Calculated properties

[HSE06@PBE] (0 1 0)-oriented ordered Ga0.75Al0.25As surface (Cm), 10.2 Å thin film: calculated smallest direct gap = 1.566 eV [experiment: Ga0.75Al0.25As (alloy, F-43m): band gap 1.81 eV (film, 300 K, direct, reflectivity)]
[HSEsol] (0 0 1)-oriented β-NOTa surface, 5.1 Å thin film: calculated smallest direct gap = 2.980 eV [experiment: bulk NOTa (P21/c): smallest direct gap 2.67 eV (powder, optical)]
[HSE06@PBE] ZrS2 (P21/c): calculated smallest direct gap = 1.922 eV
[DFT (r2SCAN)] GeSb2Se4 (R3m), free-standing 2D crystal, 1 ML: calculated smallest direct gap = 0.503 eV
[DFT-LDA] rhombohedral BiI3, free-standing 2D crystal, 1 ML: calculated smallest direct gap = 2.514 eV [experiment: bulk BiI3 (R-3): smallest direct gap 1.96 eV (single crystal, spectroscopic ellipsometry)]
[HSE06@PBE] CdHgS3Zn (Cm): calculated smallest direct gap = 1.556 eV
[DFT (r2SCAN)] (1 1 1)-oriented cubic CaF2 surface, 15.6 Å thin film: calculated smallest direct gap = 7.869 eV [experiment: bulk CaF2 (fluorite, Fm-3m): smallest direct gap 11.7 eV (single crystal, Γ15-Γ1 interband transition, above exciton peak, reflection spectra)]
[PBE0@PBE] O2Si (I-4): calculated smallest direct gap = 8.213 eV [experiment: O2Si (P42/mnm): optical gap 8.75 eV (single crystal, 290 K, optical absorption threshold)]